Computed values

PET-OMat-S (machine-learned potential) run on PrBiSe3 (Cmcm) finished: mean atomic volume = 28.8 A^3/atom
SevenNet-0 (machine-learned potential) run on ScTi2CrO6 (R3, no. 146) finished: mean atomic volume = 11.2 A^3/atom
MACE-MPA-0 (machine-learned potential) run on KRbLa2O4 (P-6m2, no. 187) finished: mean atomic volume = 19.7 A^3/atom
PET-OMat-S (machine-learned potential) run on GeSi2 (Cmcm, no. 63) finished: mean atomic volume = 17.6 A^3/atom
PET-OMat-S (machine-learned potential) run on sodium ferrate (Cmcm, no. 63) finished: mean atomic volume = 14.2 A^3/atom
DFT-r2SCAN run on LiHg2AlSe4 (I-4) finished: mean atomic volume = 26.2 A^3/atom
r2SCAN+D3(BJ) run on NbZr3Se6Te2 (P3m1, no. 156) finished: mean atomic volume = 25.9 A^3/atom
rev-vdW-DF2 run on ordered Hg0.4Zn0.6Te (I-4m2, no. 119), +1.5% biaxial strain in the (001) plane finished: mean atomic volume = 31.9 A^3/atom
DFT-PBEsol run on KAlSiO4 (I-4), -1% biaxial strain in the (001) plane finished: mean atomic volume = 15.3 A^3/atom [experiment: unstrained KAlSiO4 (P63): volume 14.35 Å³/atom (diffraction)]
DFT (LDA) run on tin monoxide (Pnma, no. 62) (remark: doubtful: it relaxed to a cell whose proportions differ from the given one's by over 8%) finished: mean atomic volume = 16.7 A^3/atom [experiment: SnO (P4/nmm): volume 17.48 Å³/atom (diffraction)]
HISS run on ScNb3C2P2 (P3m1), +1% uniaxial strain along [1-100] finished: mean atomic volume = 13.7 A^3/atom
MACE-MPA-0 (machine-learned potential) run on TiTaCo3Ir (R3m, no. 160) finished: mean atomic volume = 13.4 A^3/atom
GFN1-xTB (tight binding) run on Ti3NiS6 (R-3), -1.5% uniaxial strain along [1-100] (remark: doubtful: it relaxed to a cell whose proportions differ from the given one's by over 8%) finished: mean atomic volume = 17.0 A^3/atom [experiment: unstrained Ti3NiS6 (R-3): volume 16.95 Å³/atom (diffraction)]
DFT-PBEsol run on LaNi2Ge (Cmcm, no. 63), +0.8% biaxial strain in the (001) plane finished: mean atomic volume = 17.5 A^3/atom
DFT-HSE06 run on RbKH2I4 (I422), +3% uniaxial strain along [100] finished: mean atomic volume = 38.3 A^3/atom
DFT-PBEsol run on SrPdBr6 (R-3m, no. 166) finished: mean atomic volume = 31.9 A^3/atom
PET-OMAD-S (machine-learned potential) run on C3Si5 (Pmm2, no. 25) finished: mean atomic volume = 12.8 A^3/atom
DFT-PBEsol run on K5AgO2Se (P4/mmm, no. 123) finished: mean atomic volume = 27.8 A^3/atom
DFT-r2SCAN run on MnCu4In3 (P3m1, no. 156) finished: mean atomic volume = 17.1 A^3/atom
DFT-HSE06 run on ordered MgSe0.8Te0.2 (I4/m, no. 87) finished: mean atomic volume = 21.5 A^3/atom
DFT-r2SCAN run on CdHg4S3Te2 (Imm2, no. 44) finished: mean atomic volume = 29.6 A^3/atom
DFT-HSE06 run on Be3Zn3S4Te2 (P3m1, no. 156) finished: mean atomic volume = 19.8 A^3/atom
BLYP run on In4B2Sb3As3 (P-4m2, no. 115) finished: mean atomic volume = 28.8 A^3/atom
PET-OMat-S (machine-learned potential) run on CoIr5Si3 (I-4m2, no. 119) finished: mean atomic volume = 14.7 A^3/atom